We ran DFT (PBEsol) on NbLuO4 (P21, monoclinic) (remark: without LO-TO splitting) and found that its highest Γ-point phonon frequency is 762 cm^-1. We ran SevenNet-l3i5 (machine-learned potential) on Ti2ThO6 (C2/m, monoclinic) (+3% axial strain along [001] at fixed cross-section) (remark: without LO-TO splitting) and found that its highest Γ-point phonon frequency is 703 cm^-1. When unstrained Ti2ThO6 (brannerite (monoclinic), C2/m) is measured, the highest zone-centre phonon is 765 cm⁻¹ (ceramic, Raman spectroscopy). When Al2NP (P3m1, trigonal) ((0001) plane strained biaxially by -2.4%) is calculated with DFT (PBE) (remark: without LO-TO splitting), the highest Γ-point phonon frequency is 627 cm^-1. We ran r2SCAN meta-GGA on NbP (P-6m2, hexagonal) ((10-10) plane strained biaxially by -0.75%) (remark: without LO-TO splitting) and found that its highest Γ-point phonon frequency is 373 cm^-1. Experimentally, unstrained NbP (non-centrosymmetric body-centred tetragonal (NbAs type), I41md) has a highest zone-centre phonon of 389.2 cm⁻¹ (single crystal, 300 K, polarized micro-Raman).